Ca2ZnSnF8 [P2/m] by HSE → high-frequency dielectric constant ε_∞ 2.57, real part of the refractive index 1.60, optical birefringence 0.030, sub-gap reflectivity R 0.054, electronic polarizability 13.3 Å³ per formula unit
MnN2F4 [C2/m] by HSE → high-frequency dielectric constant ε_∞ 2.30, real part of the refractive index 1.52, optical birefringence 0.236, sub-gap reflectivity R 0.042, electronic polarizability 7.09 Å³ per formula unit
triclinic PbK4O4 [P-1] by HSE → high-frequency dielectric constant ε_∞ 2.78, real part of the refractive index 1.67, optical birefringence 0.036, sub-gap reflectivity R 0.062, electronic polarizability 16.6 Å³ per formula unit
orthorhombic Na2Si2S5 [Cmcm] by r²SCAN → high-frequency dielectric constant ε_∞ 3.75, ionic permittivity 5.36, real part of the refractive index 1.94, optical birefringence 0.010, sub-gap reflectivity R 0.102, electronic polarizability 24.1 Å³ per formula unit
kröhnkite-type Na2Fe(SO4)2·2H2O by r2SCAN+U and HSE06 → high-frequency dielectric constant ε_∞ 2.42, ionic permittivity 4.76, real part of the refractive index 1.56, optical birefringence 0.022, sub-gap reflectivity R 0.047, electronic polarizability 14.8 Å³ per formula unit
orthorhombic lithium metagermanate [Cmc21] by HSE → high-frequency dielectric constant ε_∞ 2.77, real part of the refractive index 1.67, optical birefringence 0.032, sub-gap reflectivity R 0.062, electronic polarizability 5.62 Å³ per formula unit; vs experiment: refractive index = 1.73 (orthorhombic, at 589 nm, single value)
orthorhombic SnAu2SrSe4 [I222] by r2SCAN and r2SCAN+rVV10 → high-frequency dielectric constant ε_∞ 7.54, ionic permittivity 7.45, real part of the refractive index 2.75, optical birefringence 0.509, sub-gap reflectivity R 0.217, electronic polarizability 36.2 Å³ per formula unit
orthorhombic BiBa3P [Pnma] by HSE → high-frequency dielectric constant ε_∞ 7.65, real part of the refractive index 2.76, optical birefringence 0.085, sub-gap reflectivity R 0.220, electronic polarizability 35.5 Å³ per formula unit
Sr2ZnF6 [Cmce] by r²SCAN (remark: has imaginary modes) → high-frequency dielectric constant ε_∞ 2.31, real part of the refractive index 1.52, optical birefringence 0.023, sub-gap reflectivity R 0.042, electronic polarizability 9.11 Å³ per formula unit, highest polar LO phonon frequency 536 cm-1
TbTaO4 [P2/c] by HSE → high-frequency dielectric constant ε_∞ 4.11, real part of the refractive index 2.03, optical birefringence 0.091, sub-gap reflectivity R 0.115, electronic polarizability 9.01 Å³ per formula unit
rhombohedral InY3O6 [R-3] by HSE → high-frequency dielectric constant ε_∞ 3.61, real part of the refractive index 1.90, optical birefringence 0.020, sub-gap reflectivity R 0.096, electronic polarizability 16.1 Å³ per formula unit
gamma′-gallium(II) selenide by r2SCAN and r2SCAN+rVV10 → high-frequency dielectric constant ε_∞ 6.84, ionic permittivity 2.21, real part of the refractive index 2.61, optical birefringence 0.304, sub-gap reflectivity R 0.200, electronic polarizability 7.76 Å³ per formula unit; vs experiment: GaSe (phase not stated): electronic permittivity = 7 (single crystal, optical dielectric constant), refractive index = 2.6 (mid-infrared), size of the birefringence = 0.376 (at 10600 nm)
tetragonal ReCr2O6 [P42/mnm] by HSE → high-frequency dielectric constant ε_∞ 6.76, real part of the refractive index 2.60, optical birefringence 0.171, sub-gap reflectivity R 0.197, electronic polarizability 14.5 Å³ per formula unit
defect chalcopyrite magnesium gallium selenide by r2SCAN and r2SCAN+rVV10 → high-frequency dielectric constant ε_∞ 5.91, ionic permittivity 2.80, real part of the refractive index 2.43, optical birefringence 0.064, sub-gap reflectivity R 0.174, electronic polarizability 26.0 Å³ per formula unit; vs experiment: size of the birefringence = 0.048 (at 546 nm, polarizing microscope with Berek compensator)
orthorhombic Ga2Na2GeS6 [Fdd2] by HSE → high-frequency dielectric constant ε_∞ 4.14, real part of the refractive index 2.04, optical birefringence 0.116, sub-gap reflectivity R 0.116, electronic polarizability 31.9 Å³ per formula unit
tetragonal BST 50/50 [P4/mmm] by HSE → high-frequency dielectric constant ε_∞ 5.26, real part of the refractive index 2.29, optical birefringence 0.000, sub-gap reflectivity R 0.154, electronic polarizability 17.3 Å³ per formula unit; vs experiment: Ba0.5Sr0.5TiO3 (alloy, Pm-3m): electronic permittivity = 5.72 (298 K, square of refractive index, film deposited at 40% OMR, refractive index squared), refractive index = 2.45 (film, at 470 nm, 298 K)